r²SCAN gives La2HgO4 in P-3m1 a net spin moment of 0.0 μ_B/atom.
r²SCAN gives orthorhombic LuNiGe2 in Cmcm a net spin moment of 0.0 μ_B/atom.
r²SCAN predicts that tetragonal Sr2AlHO3 in I4mm has a net spin moment of 0.0 μ_B/atom.
Experiment gives YTiO3 (Pnma) a net moment of 0.168 μB/atom (in a field of 7 T along the easy axis, at 5 K, by SQUID magnetometry, on a single crystal). r2SCAN+U predicts that perovskite YTiO3 in Pnma has a net spin moment of 0.2 μ_B/atom.
r2SCAN+rVV10 gives orthorhombic Mg2AlSbTe2 in Imm2 a net spin moment of 0.0 μ_B/atom.
PBEsol predicts that orthorhombic CeNi4Ga in Cmmm has a net spin moment of 0.0 μ_B/atom.
r2SCAN+rVV10 predicts that LiZnP in F-43m has a net spin moment of 0.0 μ_B/atom.
r²SCAN predicts that cubic CaYCdTl in F-43m has a net spin moment of 0.0 μ_B/atom.